With r2SCAN+U, we obtain for O3-Na$_{3}$Ni$_{2}$O$_{6}$Sb a largest atomic moment of 1.70 μB, a magnetisation of 0.00 T and a lead of parallel spins over the best other order of -2 meV per magnetic atom.
With PBE, we obtain for orthorhombic Cu$_{2}$La$_{2}$O$_{5}$ in Pbam a largest atomic moment of 0.32 μB, a magnetisation of 0.00 T and a lead of parallel spins over the best other order of -18 meV per magnetic atom.
With r2SCAN+U, we obtain for monoclinic FeMgO$_{2}$ in C2/m a largest atomic moment of 3.40 μB, a magnetisation of 0.00 T and a lead of parallel spins over the best other order of -16.8 meV per magnetic atom.
Calculations on Eu2RhPd in Amm2 with r²SCAN yield a largest atomic moment of 6.71 μB, a magnetisation of 0.00 T, a size of the spin polarisation at Fermi level of 0.0 % and a lead of parallel spins over the best other order of -5 meV per magnetic atom.
With r²SCAN, we obtain for U5B2C5 in Cmmm (remark: the magnetic order is undecided) a largest atomic moment of 1.33 μB, a magnetisation of 0.00 T and a size of the spin polarisation at Fermi level of 0.0 %.
Calculations on monoclinic LiMnO$_{6}$Si$_{2}$ in C2/c with r2SCAN+U+rVV10 yield a largest atomic moment of 3.33 μB, a magnetisation of 0.00 T and a lead of parallel spins over the best other order of -2 meV per magnetic atom.
With r2SCAN+rVV10, we obtain for orthorhombic MnRbSbSe$_{3}$ in Cmc2$_{1}$ a largest atomic moment of 4.19 μB, a magnetisation of 0.00 T and a lead of parallel spins over the best other order of -52 meV per magnetic atom.
With PBE, we obtain for double perovskite Ba$_{2}$MoNiO$_{6}$ a largest atomic moment of 1.54 μB, a magnetisation of 0.00 T and a lead of parallel spins over the best other order of -55 meV per magnetic atom. Experiment gives Ba2MoNiO6 (Fm-3m) an ordered moment of 2.04 μB (for Ni, neutron powder diffraction).